Computed values

Crystal, Symmetry, System, Theory, Remark, Result, experimental value
NbRuO₄, No. 14, (1 1 0) facet, r²SCAN, -, E_vac − EF 5.2 eV, -
NaSc6RuI12, R3, -, HSE, -, calculated electronic band gap 1.2 eV, -
cadmium germanium arsenide, No. 26, -, r²SCAN, -, modulus of rigidity 28 GPa; tensile modulus 72 GPa, "CdGeAs2 (I-42d): shear modulus = 28 GPa, Young's modulus = 76.2 GPa"
minium (red lead), -, -, r2SCAN+rVV10, -, ΔEf -1.2 eV atom⁻¹, formation enthalpy = -176 kcal/mol (298 K)
Sn₄TiZr₃O₁₂, No. 148, N on the O site (N_O), a hydrogen-like model (on r2SCAN+rVV10's band mass), a hydrogen-like estimate, EA − E_VBM of the defect (HSE06) 0.02 eV; depth of the deepest CTL from the closest band edge (HSE06 hybrid functional) 0.02 eV, -
AcTe2, P21/c, (100) surface, r2SCAN+rVV10, -, surface energy γ 0.5 J/m², -
antiperovskite SnCa₃O, -, -, r²SCAN, -, bulk modulus B 60 GPa, -
Bi₆YSbS₁₂, No. 11, -, r2SCAN+rVV10, -, net magnetization 0.0 μ_B/atom, -
Mg2TiSnAs4, I-42m, (001) surface, RPBE, relaxed again to a volume 11% larger than its try's, ΔE_H (RPBE) 0.08 eV, -
Ga₂Pt₅Hf, No. 139, "(0 0 1) facet, sites: 2", "RPA, on RPBE's structures", -, adsorption energy of CO in the random phase approximation -0.05 eV, -
NiFeB₂, No. 38, -, r²SCAN, -, ΔEf -0.3 eV atom⁻¹, -
Bi₃Ca₂Sr₂K₃F₂₀, No. 65, -, r²SCAN, -, calculated lowest direct bandgap 5.18 eV, -
KSc30Se45, C2/m, -, r²SCAN, -, ΔEf -1.9 eV atom⁻¹, -
Zr3Pt4, R-3, (01-12) surface, r²SCAN, -, surface energy γ 1.8 J/m², -
Ta₁₂Au₉PdN₁₀, No. 25, -, r²SCAN, -, volume 13 Å³ per atom, -
MoKO₃, No. 221, -, r2SCAN+rVV10, -, modulus of rigidity 133 GPa; tensile modulus 330 GPa, -
Hf₆C₂N₅, No. 164, (0001) facet, r²SCAN, -, r2SCAN molecular adsorption energy of H₂O -0.32 eV, -
Y₂La₄O₉, No. 12, -, HSE, -, calculated electronic band gap 5.0 eV, -
Pt₃Ru₃Ni, No. 62, -, r²SCAN, -, largest atom-resolved magnetic moment 0.96 μB; saturation magnetic polarisation Js 0.00 T; magnitude of the spin polarisation of the Fermi-level density of states 0.00 %; energy advantage of parallel spin alignment over the best alternative arrangement -7 meV per magnetic atom, -
MoCu₃AsSe₃, No. 160, -, r²SCAN, -, calculated lowest direct bandgap 1.18 eV, -
barium zirconate, No. 194, -, HSE, -, calculated lowest direct bandgap 4.64 eV; calculated SOC-corrected band gap 4.64 eV, "BaZrO3 (cubic perovskite, Pm-3m): smallest direct gap = 4.89 eV (UV-visible transmittance), band gap = 5.3 eV"
CsSiF₅, No. 5, (0 0 1) facet, r2SCAN+rVV10, -, surface energy γ 0.1 J/m², -
TiSiS, No. 129, -, r2SCAN+rVV10, -, bulk modulus B 142 GPa, -
K2SeS4, P21212, -, rev-vdW-DF2, -, crystal density 2.13 g/cc; E_hull (compound itself excluded from the hull) 86 meV per atom, -
SnAg₂RaS₄, No. 152, -, r²SCAN, another defect is cheaper, minimum site-exchange energy of two unlike atoms 2.47 eV, -
Sn₆NiY₂, No. 65, -, r²SCAN, -, ΔEf -0.5 eV atom⁻¹, -
ThTl₂Br₆, No. 14, Se on the Br site (Se_Br), "r2SCAN+rVV10, against HSE06's band edges", -, "deepest defect transition level, from the nearer of the VBM and CBM 1.39 eV; donor ionisation energy (EC − ED) 3.55 eV; dopant acceptor ionisation energy from the valence-band edge 1.39 eV", -
NaC6, P6/mmm, -, r²SCAN, -, volume 10 Å³ per atom, -
Ir₃Th₄, No. 220, -, r²SCAN, -, net magnetization 0.0 μ_B/atom, -
TcPbAg₂₃Sb₇O₃₂, No. 5, -, r²SCAN, -, volume 14 Å³ per atom, -
LaYO₂CN₂, No. 11, -, r2SCAN+rVV10, -, net magnetization 0.0 μ_B/atom, -
RuCa₃LiO₆, No. 167, -, HSE, -, calculated electronic band gap 2.9 eV, -